Simulation summary

With PET-OMAD-S (machine-learned potential), we obtain for Nb2AsP in Cm (-1.6% uniaxial strain along [100]) an energy relative to the unstrained structure of 2.087 meV atom⁻¹ and a uniaxial stress (+ tensile, − compressive) of -2.621 GPa.
With PBE, we obtain for ScFeGe in P-62m (spins ferromagnetic) a lattice parameter a of 6.480 Å, a unit cell dimension c of 3.966 Å, a density ρ of 5.990 g/cm^3 and an average nearest-neighbor distance ⟨d_NN⟩ of 2.583 Å. In the lab, ScFeGe (P-62m) shows a = 6.547 Å.
Calculations on ilmenite-type LiNbO3 in R-3 with MACE-MPA-0 (machine-learned potential) yield an energy difference ΔE with respect to the R-3c phase of -19.34 meV atom⁻¹.
With PBEsol, we obtain for Hf3InN4 in Pm-3m a v_L (polycrystal) of 5.686 km/s, a polycrystalline shear wave velocity of 3.114 km/s and a θ_D from elastic constants of 454.4 K.